Simulation summary

ScHfCo4 in F-43m
functional: PET-OMat-S (machine-learned potential)
V/N: 13.4 Å³/atom

CsB2C6 in Amm2, -1.6% [010] uniaxial strain
functional: GGA-PBE
V/N: 15.5 Å³/atom

indium(II) sulfide (InS) in R3m
functional: PBE+D3+SOC
remark: doubtful: it includes the strain energy of another functional's geometry
formation energy per atom: -0.69 eV atom⁻¹
expt.: InS (Pnnm): formation enthalpy = -0.7157 eV/atom (298.15 K)

LuMnHg2 in P4/mmm, -1% biaxial strain in the (100) plane
functional: GGA-PBEsol
total magnetic moment per atom: 0.00 μ_B/atom

TaSbS5 in I4mm
functional: GGA-PBEsol
formation energy per atom: -0.16 eV atom⁻¹

HfNiGe2 in Pmn21
functional: GGA-PBEsol
maximum first-shell bond length around hafnium: 3.132 angstrom

SrHfCu8Ge2 in Cmmm, -2.4% biaxial strain in the (010) plane
functional: GGA-PBEsol
V/N: 14.2 Å³/atom

GeSi3 in Pmn21
functional: GGA-PBEsol
remark: without LO-TO splitting
top zone-centre optical mode: 493 cm-1
expt.: Si0.75Ge0.25 (diamond-type random alloy, Fd-3m): highest zone-centre phonon = 502 cm⁻¹ (film, 300 K, Raman scattering)